We ran r²SCAN+U on TiNbO4 in Pc and found that its energy of formation is -3.10 eV per atom.
We ran HSE06 on roquesite (InCuS2) and found that its energy of formation is -0.64 eV per atom. In the lab, InCuS2 (I-42d) shows a formation enthalpy of -222 kJ/mol (give or take 0.034, from 902 to 1,110 K, by Knudsen-cell mass spectrometry).
When Cd2HgPoTe2 in P3m1, No. 156 is calculated with r²SCAN+rVV10, the energy of formation is -0.32 eV per atom.
When NiCu3Ga4Al4 intermetallic in R3m, No. 160 is calculated with r2SCAN, the energy of formation is -0.22 eV per atom.
We ran r2SCAN on TaZn3La3Ba5O15 in P6_3mc, No. 186 and found that its energy of formation is -2.93 eV per atom.
When NO3SBF4 in P-1, No. 2 is calculated with rev-vdW-DF2, the energy of formation is -1.69 eV per atom.
When V3NiB5 in Cmcm is calculated with r2SCAN, the energy of formation is -0.71 eV per atom.
We ran r²SCAN+rVV10 on BaTe2O4F2·H2O in C2/c and found that its energy of formation is -1.85 eV per atom.